First-principles data

PET-OMat-S (machine-learned potential) predicts that CoGa3 (P42/mnm) (-1.5% uniaxial strain along [001]) has an average volume per atom of 16 Å³/atom. In experiments on unstrained CoGa3 (P42/mnm), the volume is 15.33 Å³/atom (diffraction).

SevenNet-0 (machine-learned potential) gives PrAlSn (I41md) (+1.5% biaxial strain in the (001) plane) an average volume per atom of 27 Å³/atom.

PET-OMAD-S (machine-learned potential) gives RbOH (P21/m) (+0.75% biaxial strain in the (010) plane) an average volume per atom of 17 Å³/atom.

PBE+U predicts that KLiVF6 (F-43m, no. 216) has an average volume per atom of 14 Å³/atom.

PBE gives MoSn3S8 (R-3m, no. 166) ((0001) plane strained biaxially by +1%) an average volume per atom of 24 Å³/atom.

PBEsol predicts that Pt8GeSi7 (Pm) (-1.5% biaxial strain in the (010) plane) has an average volume per atom of 15 Å³/atom.

PBE gives La4P2O3 (P-6m2) an average volume per atom of 22 Å³/atom.

PBEsol gives Pd (palladium) an average volume per atom of 15 Å³/atom. In the lab, Pd (Fm-3m) shows a volume of 14.75 Å³/atom (diffraction).

PBEsol gives ZnSe (zinc(II) selenide) an average volume per atom of 22 Å³/atom. Measurements on ZnSe (F-43m) find a volume of 22.55 Å³/atom (diffraction).

PBEsol gives TiSi4C5 (R3m, no. 160) ((0001) plane strained biaxially by +1%) an average volume per atom of 11 Å³/atom.

r2SCAN gives Ge3Si5 (Cmm2, no. 35) an average volume per atom of 21 Å³/atom.

LDA gives Au (gold) an average volume per atom of 17 Å³/atom. Measurements on Au (Fm-3m) find a volume of 16.88 Å³/atom (293 K, diffraction).